Computed values

Q: What does PET-OMAD-S (machine-learned potential) give for RhPd (P4/mmm)?
A: The shear modulus (Hill average) is 102.7 GPa, the Young's modulus (Hill average) is 270.4 GPa, the highest zone-centre vibration of the computed cell is 235.2 cm⁻¹, the energy of mixing from Pd and Rh in the Fm-3m structure is 118.4 meV/atom, the Poisson's ratio (Hill average) is 0.317 and the longitudinal speed of sound in a polycrystal is 5.553 km/s.

Task: estimate the DFT (PBEsol) result for Ca2SO (P4/mmm).
Answer: shear modulus (Hill average) 53.17 GPa, Young's modulus (Hill average) 129.2 GPa, highest zone-centre vibration of the computed cell 367.7 cm⁻¹, Poisson's ratio (Hill average) 0.215, longitudinal speed of sound in a polycrystal 7.124 km/s and transverse speed of sound in a polycrystal 4.290 km/s

As measured, NaF (Fm-3m) has a shear modulus of 31.4 GPa, a Young's modulus of 77 GPa (cubic, polycrystal, 293 K), a C11 of 97 GPa (NaCl type, single crystal, 300 K), a C12 of 24 GPa (NaCl type, single crystal, 298 K), a C44 of 28 GPa (single crystal) and a Poisson's ratio of 0.24 (cubic, polycrystal, 293 K).
Task: estimate the PET-OMAD-S (machine-learned potential) result for rocksalt NaF (Fm-3m).
Answer: shear modulus (Hill average) 31.29 GPa, Young's modulus (Hill average) 76.53 GPa, elastic constant C11 97.92 GPa, elastic constant C12 20.11 GPa, elastic constant C44 27.04 GPa and Poisson's ratio (Hill average) 0.223

When NbC (B1, Fm-3m) at ambient pressure is measured, the shear modulus is 188 GPa (300 K). When NbC (Fm-3m) at ambient pressure is measured, the Young's modulus is 580 GPa. When NbC (cubic, Fm-3m) at ambient pressure is measured, the Poisson's ratio is 0.22 (293 K). When NbC (rock salt, Fm-3m) at ambient pressure is measured, the C11 is 620 GPa (single crystal), the C12 is 200 GPa (single crystal) and the C44 is 150 GPa (single crystal).
Task: estimate the PET-OMAD-S (machine-learned potential) result for rocksalt NbC (Fm-3m) (at 6 GPa).
Answer: shear modulus (Hill average) 145.1 GPa, Young's modulus (Hill average) 374.3 GPa, elastic constant C11 599.9 GPa, elastic constant C12 144.3 GPa, elastic constant C44 106.5 GPa and Poisson's ratio (Hill average) 0.289

Q: What does PET-OMAD-S (machine-learned potential) give for Mo2PbSrO8 (I-4)?
A: The shear modulus (Hill average) is 28.22 GPa, the Young's modulus (Hill average) is 74.53 GPa, the highest zone-centre vibration of the computed cell is 859.8 cm⁻¹, the energy of mixing from SrMoO4 and PbMoO4 in the I41/a structure is -0.641 meV/atom, the Poisson's ratio (Hill average) is 0.321 and the longitudinal speed of sound in a polycrystal is 4.276 km/s.

Q: What does PET-OMAD-S (machine-learned potential) give for Sr2NCl (R-3m)?
A: The shear modulus (Hill average) is 30.72 GPa, the Young's modulus (Hill average) is 76.70 GPa, the elastic constant C11 is 97.65 GPa, the elastic constant C12 is 27.29 GPa, the elastic constant C13 is 30.03 GPa and the elastic constant C33 is 87.66 GPa.

Task: estimate the PET-OMAD-S (machine-learned potential) result for CaPbTe2 (P4/mmm).
Answer: shear modulus (Hill average) 21.75 GPa, Young's modulus (Hill average) 55.45 GPa, highest zone-centre vibration of the computed cell 149.9 cm⁻¹, energy of mixing from CaTe and PbTe in the Fm-3m structure 11.21 meV/atom, Poisson's ratio (Hill average) 0.275 and longitudinal speed of sound in a polycrystal 3.303 km/s

Task: estimate the PET-OMAD-S (machine-learned potential) result for In4Sb3As (P-43m).
Answer: shear modulus (Hill average) 20.67 GPa, Young's modulus (Hill average) 53.52 GPa, highest zone-centre vibration of the computed cell 193.0 cm⁻¹, energy of mixing from InAs and InSb in the F-43m structure 11.65 meV/atom, Poisson's ratio (Hill average) 0.294 and Vickers hardness (empirical estimate) 3.122 GPa

Task: estimate the SevenNet-l3i5 (machine-learned potential) result for Zr2NbCN2 (I4mm).
Answer: shear modulus (Hill average) 123.1 GPa, Young's modulus (Hill average) 318.2 GPa, elastic constant C11 411.1 GPa, elastic constant C12 213.3 GPa, elastic constant C13 142.6 GPa and elastic constant C33 480.3 GPa

Experimentally, CdTe (F-43m) has a shear modulus of 13.9 GPa (polycrystal), a Young's modulus of 38.1 GPa (literature aggregate value), a C11 of 53.5 GPa (cubic), a C12 of 36.8 GPa (cubic, single crystal) and a C44 of 19.94 GPa (zincblende, 298 K).
Q: What does DFT (PBEsol) give for cubic CdTe?
A: The shear modulus (Hill average) is 14.03 GPa, the Young's modulus (Hill average) is 37.82 GPa, the elastic constant C11 is 52.82 GPa, the elastic constant C12 is 35.84 GPa and the elastic constant C44 is 19.64 GPa.

Task: estimate the DFT (PBE) result for rocksalt SrS.
Answer: shear modulus (Hill average) 32.37 GPa, Young's modulus (Hill average) 79.48 GPa, elastic constant C11 108.1 GPa, elastic constant C12 18.88 GPa and elastic constant C44 26.07 GPa

Q: What does DFT (PBEsol) give for MgSrO2 (P4/mmm)?
A: The shear modulus (Hill average) is 73.64 GPa, the Young's modulus (Hill average) is 181.2 GPa, the highest zone-centre vibration of the computed cell is 477.0 cm⁻¹, the Poisson's ratio (Hill average) is 0.230, the longitudinal speed of sound in a polycrystal is 6.968 km/s and the transverse speed of sound in a polycrystal is 4.125 km/s.

Task: estimate the PET-OMAD-S (machine-learned potential) result for AlMoWTi (F-43m).
Answer: shear modulus (Hill average) 32.80 GPa, Young's modulus (Hill average) 93.10 GPa, elastic constant C11 203.3 GPa, elastic constant C12 186.3 GPa, elastic constant C44 73.59 GPa and Poisson's ratio (Hill average) 0.419

Q: What does PET-OMAD-S (machine-learned potential) give for ScInN2 (P-4m2)?
A: The shear modulus (Hill average) is 43.15 GPa, the Young's modulus (Hill average) is 117.1 GPa, the elastic constant C11 is 219.3 GPa, the elastic constant C12 is 75.44 GPa, the elastic constant C13 is 116.2 GPa and the elastic constant C33 is 173.9 GPa.

Q: What does PET-OMat-S (machine-learned potential) give for Al6WNb (Cmmm)?
A: The shear modulus (Hill average) is 89.34 GPa, the Young's modulus (Hill average) is 218.7 GPa, the Poisson's ratio (Hill average) is 0.224, the longitudinal speed of sound in a polycrystal is 6.556 km/s, the transverse speed of sound in a polycrystal is 3.909 km/s and the elastic Debye temperature is 515.9 K.

Q: What does PET-OMAD-S (machine-learned potential) give for ZnMgO2 (R3m)?
A: The shear modulus (Hill average) is 43.17 GPa, the Young's modulus (Hill average) is 116.5 GPa, the elastic constant C11 is 207.1 GPa, the elastic constant C12 is 101.1 GPa, the elastic constant C13 is 83.18 GPa and the elastic constant C33 is 213.7 GPa.

Task: estimate the DFT (PBEsol) result for SnGeO4 (I-4m2).
Answer: shear modulus (Hill average) 62.90 GPa, Young's modulus (Hill average) 167.3 GPa, elastic constant C11 292.7 GPa, elastic constant C12 83.77 GPa and elastic constant C13 124.6 GPa

Task: estimate the PET-OMAD-S (machine-learned potential) result for MgZnSn (F-43m).
Answer: shear modulus (Hill average) 21.76 GPa, Young's modulus (Hill average) 57.64 GPa, elastic constant C11 77.80 GPa, elastic constant C12 43.02 GPa, elastic constant C44 25.29 GPa and Poisson's ratio (Hill average) 0.324

Q: What does PET-OMAD-S (machine-learned potential) give for Sc4Se3S (Pm-3m)?
A: The shear modulus (Hill average) is 44.65 GPa, the Young's modulus (Hill average) is 115.4 GPa, the highest zone-centre vibration of the computed cell is 268.1 cm⁻¹, the energy of mixing from ScS and ScSe in the Fm-3m structure is 19.15 meV/atom, the Poisson's ratio (Hill average) is 0.292 and the longitudinal speed of sound in a polycrystal is 5.576 km/s.

Task: estimate the DFT (PBEsol) result for PbSnSr6O2 (Fm-3m).
Answer: shear modulus (Hill average) 38.46 GPa, Young's modulus (Hill average) 90.92 GPa, highest zone-centre vibration of the computed cell 321.3 cm⁻¹, energy of mixing from Sr3PbO and Sr3SnO in the Pm-3m structure 0.263 meV/atom, Poisson's ratio (Hill average) 0.182 and longitudinal speed of sound in a polycrystal 4.244 km/s

Task: estimate the PET-OMAD-S (machine-learned potential) result for Al4CuTi (I4/mmm).
Answer: shear modulus (Hill average) 37.31 GPa, Young's modulus (Hill average) 97.03 GPa and Poisson's ratio (Hill average) 0.300

Task: estimate the SevenNet-l3i5 (machine-learned potential) result for Co2RuNb (P4/mmm).
Answer: shear modulus (Hill average) 38.88 GPa, Young's modulus (Hill average) 110.0 GPa, elastic constant C11 306.4 GPa, elastic constant C12 249.8 GPa, elastic constant C13 164.8 GPa and elastic constant C33 230.7 GPa

Task: estimate the PET-OMAD-S (machine-learned potential) result for NiCo3Si8 (Pm-3m).
Answer: shear modulus (Hill average) 81.89 GPa, Young's modulus (Hill average) 213.8 GPa, highest zone-centre vibration of the computed cell 406.7 cm⁻¹, energy of mixing from CoSi2 and NiSi2 in the Fm-3m structure -34.09 meV/atom, Poisson's ratio (Hill average) 0.305 and longitudinal speed of sound in a polycrystal 7.591 km/s

In the lab, LiIO3 (P63) shows a shear modulus of 22.53 GPa (hexagonal, 298 K, Hill average of single-crystal elastic constants), a Young's modulus of 55 GPa, a C11 of 83 GPa (α, hexagonal, single crystal, 293 K, ultrasonic), a C12 of 31.9 GPa (α, single crystal, constant electric field), a C13 of 20.8 GPa (α, single crystal) and a C33 of 57 GPa (α, hexagonal, single crystal, 293 K, ultrasonic).
Q: What does PET-OMAD-S (machine-learned potential) give for LiIO3 (P63)?
A: The shear modulus (Hill average) is 30.26 GPa, the Young's modulus (Hill average) is 72.01 GPa, the elastic constant C11 is 91.44 GPa, the elastic constant C12 is 38.14 GPa, the elastic constant C13 is 11.77 GPa and the elastic constant C33 is 59.20 GPa.

Measurements on BN (zincblende, F-43m) at ambient pressure find a shear modulus of 410 GPa (ceramic, resonance ultrasound spectroscopy with micromechanics correction). Measurements on BN (α, P63/mmc) at ambient pressure find a Young's modulus of 84.83 GPa (ceramic, 298 K, hot-pressed, parallel to pressing direction).
Task: estimate the PET-OMAD-S (machine-learned potential) result for w-BN (P63mc) (at 4 GPa).
Answer: shear modulus (Hill average) 365.5 GPa, Young's modulus (Hill average) 833.2 GPa, elastic constant C11 905.4 GPa, elastic constant C12 177.9 GPa, elastic constant C13 63.10 GPa and elastic constant C33 1050 GPa

Q: What does PET-OMAD-S (machine-learned potential) give for Co2RuTa (P4/mmm)?
A: The shear modulus (Hill average) is 133.1 GPa, the Young's modulus (Hill average) is 339.7 GPa, the elastic constant C11 is 372.3 GPa, the elastic constant C12 is 233.2 GPa, the elastic constant C13 is 172.9 GPa and the elastic constant C33 is 376.9 GPa.

Task: estimate the PET-OMAD-S (machine-learned potential) result for GaInScN3 (P3m1).
Answer: shear modulus (Hill average) 93.32 GPa, Young's modulus (Hill average) 241.3 GPa, elastic constant C11 342.4 GPa, elastic constant C12 149.9 GPa, elastic constant C13 97.64 GPa and elastic constant C33 372.4 GPa

In experiments on PbS (Fm-3m), the shear modulus is 31.9 GPa (galena, 298 K, Voigt-Reuss-Hill average), the Young's modulus is 83.3 GPa (galena, isotropic mean value for mineral), the Poisson's ratio is 0.27 (polycrystal), the longitudinal speed of sound is 3450 m/s, or 3.45 km/s (300 K, ultrasonic pulse-echo) and the transverse speed of sound is 1910 m/s (NaCl type).
Q: What does DFT (LDA) give for B1 PbS (started as Pmmn)?
A: The shear modulus (Hill average) is 35.57 GPa, the Young's modulus (Hill average) is 90.73 GPa, the energy relative to the rocksalt structure is -1.08 meV/atom, the Poisson's ratio (Hill average) is 0.275, the longitudinal speed of sound in a polycrystal is 3.804 km/s and the transverse speed of sound in a polycrystal is 2.119 km/s.

In the lab, Ag (fcc, Fm-3m) shows a shear modulus of 29 GPa and a Young's modulus of 80 GPa.
Q: What does PET-OMat-S (machine-learned potential) give for dhcp Ag?
A: The shear modulus (Hill average) is 25.59 GPa, the Young's modulus (Hill average) is 70.00 GPa, the elastic constant C11 is 123.2 GPa, the elastic constant C12 is 75.31 GPa, the elastic constant C13 is 64.93 GPa and the elastic constant C33 is 135.0 GPa.

Measurements on AlN (P63mc) find a shear modulus of 131 GPa, a Young's modulus of 330 GPa (hexagonal), a C11 of 410 GPa, a C12 of 149 GPa and a C13 of 98.9 GPa (single crystal, 300 K).
Q: What does DFT (PBEsol) give for wurtzite AlN (P63mc)?
A: The shear modulus (Hill average) is 119.3 GPa, the Young's modulus (Hill average) is 299.0 GPa, the elastic constant C11 is 379.9 GPa, the elastic constant C12 is 137.3 GPa and the elastic constant C13 is 107.3 GPa.

Q: What does DFT (PBEsol) give for KH (Fm-3m)?
A: The shear modulus (Hill average) is 11.13 GPa, the Young's modulus (Hill average) is 26.70 GPa, the elastic constant C11 is 32.12 GPa, the elastic constant C12 is 6.13 GPa, the elastic constant C44 is 10.04 GPa and the Poisson's ratio (Hill average) is 0.199.

As measured, AgCl (Fm-3m) has a shear modulus of 8.03 GPa (isotropic average of measured elastic constants), a Young's modulus of 20 GPa, a C11 of 59.2 GPa (rock-salt, single crystal, 300 K), a C12 of 36.2 GPa (NaCl type, single crystal, 298 K) and a C44 of 6.2 GPa (295 K).
Q: What does DFT (PBEsol) give for B1 AgCl?
A: The shear modulus (Hill average) is 7.81 GPa, the Young's modulus (Hill average) is 22.42 GPa, the elastic constant C11 is 78.08 GPa, the elastic constant C12 is 46.77 GPa and the elastic constant C44 is 4.71 GPa.